Crystal  Space group  Case  Theory  Calculated band gap [eV]  expt.
Hf3Rh6Zn2Ga  Immm  -  HSEsol  0.00  -
CoRhW₂  I4/mmm, no. 139  -  HSE06 hybrid DFT  0.00  -
V₂Ta  I4/mmm, no. 139  on the lattice of ZrV2  r2SCAN meta-GGA  0.00  unstrained V2Ta (C-15, Fd-3m): band gap = 0 eV (a metal, no gap)
Y₂O₃  Pbcn, no. 60  -  HSE06 hybrid DFT  5.96  Y2O3 (Ia-3): band gap = 5.6 eV (approximate)
Sr2IrPtIn4  Amm2  on the lattice of Sr2CoIrIn4  r2SCAN meta-GGA  0.00  -
MgHgS2  P3m1  -  evGW@r²SCAN  1.98  -
ScCsSSe  R3m, no. 160  -  HSE06 hybrid DFT  2.41  -
β-GaSe  P6₃/mmc, no. 194  +1.5% uniaxial strain along [1-100], other dimensions held  HSE06+D3  1.79  unstrained GaSe (P63/mmc): band gap = 2.0 eV